monoclinic P2S3 (C2/m) by PBE+D3(BJ) → arithmetic mean of the Voigt and Reuss shear moduli 25.89 GPa, polycrystalline Young's modulus (Hill) 59.48 GPa, maximum zone-centre phonon frequency ω_max of the modelled cell 444.3 1/cm
WMoTe4 (Pmma), sheet, 2 layers by rev-vdW-DF2 → electron affinity χ 3.98 eV
rhombohedral BiSbSe2Te (R3m) by vdW-DF-cx → calculated energy gap 0.32 eV [expt.: BiSbSe2Te (alloy, R-3m): band gap 0.16 eV (300 K, onset of infrared transmittance)]
TaMoSe4, Cl_Se (next to 1 Mo and 2 Ta) in a sheet, 1 in 24 by DFT (PBE) → unit cell dimension a 3.388 Å, length of lattice vector b 5.893 Å, vertical distance between the top and bottom atoms 3.428 Å, average distance from the impurity site to the 3 nearest atoms 2.535 Å, relative variation of the area per atom -0.744 %
Cs2O (R-3m), (11-20) surface, 4.3 Å film by r2SCAN meta-GGA → ionisation energy 1.95 eV
monoclinic PtPdNi2SiGe3 (Pm) by DFT (PBEsol) → density of states within about 0.4 eV of the Fermi energy 0.340 states/eV per atom, mixing enthalpy with respect to Pm PtPdNi2Ge4 and Pm PtPdNi2Si4 7.486 meV per atom
rhombohedral YSc2InN4 (R3m), V_Y^{0}, 32-atom cell, from the pure elements by MACE-MPA-0 (machine-learned potential) → defect formation energy 5.82 eV
hexagonal ScIn2GaO6 (P-6m2), (11-20)-oriented surface, 6.9 Å film by DFT (PBE) → calculated energy gap 1.55 eV
ZrTiSi2 (Pmn21), (100) surface, 9.2 Å film by r2SCAN+SOC → vacuum work function 3.66 eV
orthorhombic Co2Ni2Cu (Immm) by EAM (force field) (remark: without LO-TO splitting) → highest-frequency Γ mode without LO–TO splitting 300 1/cm
Cd2AsI (R3m), (11-20) surface, 9.0 Å film by DFT (PBEsol) → ionisation energy 5.19 eV
PbSe, (001) film, about 9 Å thick, with Mg for the outermost Pb by MS2 → ionisation energy 5.09 eV
SnSi3Ge4 (P-43m), neutral Si interstitial, 32-atom cell, from the pure elements by DFT (PBEsol) → defect formation energy 3.26 eV
In2SbBi, (11-20) film, about 7 Å thick ({110} on the underlying cubic axes) by DFT (PBE) → calculated smallest valence-to-conduction band gap at the same k-point 0.260 eV
theta-Al2O3 (C2/m), (100)-oriented surface, 5.7 Å film by PBE+D3 → calculated energy gap 4.25 eV [expt.: bulk Al2O3 (θ, C2/m): band gap 7.4 eV]
monoclinic MgSiO3 (C2/m) by DFT-LDA → calculated energy gap 4.44 eV [expt.: MgSiO3 (enstatite, Pbca): band gap 8.8 eV (300 K, normal-incidence specular reflectance)]